We ran r2SCAN on LiAlO2 in No. 122 and found that its volume is 10 Å³ per atom. Experimentally, LiAlO2 (P41212) has a volume of 10.43 Å³/atom (345 K, diffraction). When Hf3Si2 in No. 127 (ε_biax = -3% in the (110) plane) is calculated with MACE-MPA-0 (machine-learned potential), the volume is 17 Å³ per atom. We ran HSE06 on Co4As4SeS3 in No. 146 and found that its volume is 15 Å³ per atom. We ran PET-OMAD-S (machine-learned potential) on BeZnTe2 in No. 115 (+1.5% strain applied along the [001] axis) and found that its volume is 25 Å³ per atom. We ran PET-OMat-S (machine-learned potential) on InGa2N2Sb in No. 44 and found that its volume is 19 Å³ per atom. When RuPt2 in No. 71 is calculated with HSE06, the volume is 14 Å³ per atom. We ran r2SCAN on Nb10CoRh in No. 12 (ε_biax = +3% in the (100) plane) and found that its volume is 17 Å³ per atom. We ran CHGNet 0.3.0 (machine-learned potential) on NaLiH4O2BrI in No. 6 (at a pressure of 2 GPa) and found that its volume is 15 Å³ per atom. When InSbTeSSe in No. 6 is calculated with sX-LDA, the volume is 30 Å³ per atom. We ran r2SCAN on AuPdSn in No. 44 and found that its volume is 20 Å³ per atom. We ran HSE06 on CuAuZnSiSe4 in No. 82 and found that its volume is 23 Å³ per atom. When PbO2 in No. 141 (ε_biax = +1.5% in the (100) plane) is calculated with r2SCAN, the volume is 16 Å³ per atom. In the lab, unstrained PbO2 (P42/mnm) shows a volume of 13.88 Å³/atom (diffraction). We ran MACE-MPA-0 (machine-learned potential) on AgCuCdSiS4 in No. 82 and found that its volume is 21 Å³ per atom. When MgCd3Zr4Zn4 in No. 107 is calculated with SOGGA11, the volume is 21 Å³ per atom. We ran PET-MAD-S 1.6+D3(BJ) (machine-learned potential) on CaBeSi in F-43m and found that its volume is 20 Å³ per atom. When SrMgSb in No. 139 is calculated with PET-OMat-S (machine-learned potential), the volume is 30 Å³ per atom. We ran r2SCAN on AgSc4AlSe8 in No. 111 and found that its volume is 29 Å³ per atom. When SrK2S2 in P-3m1 is calculated with r²SCAN+rVV10, the volume is 30 Å³ per atom. When ZnBiI in Cmcm (+1.6% uniaxial strain along [001]) is calculated with r²SCAN+D3(BJ)-ATM, the volume is 36 Å³ per atom. We ran HSE06 on ErWO4 in No. 65 and found that its volume is 13 Å³ per atom. When HgSc2Se4 in No. 111 is calculated with HSE06, the volume is 30 Å³ per atom. When Ba3SrIn4N4 in No. 107 is calculated with PET-OMAD-S (machine-learned potential), the volume is 23 Å³ per atom. We ran r²SCAN+D3(BJ) on Mg4STe3 in No. 156 and found that its volume is 30 Å³ per atom. We ran PBEsol0 on Rb3BAs2 in No. 15 (at a pressure of 4.5 GPa) and found that its volume is 28 Å³ per atom. Experimentally, Rb3BAs2 (C2/c) at ambient pressure has a volume of 34.62 Å³/atom (diffraction).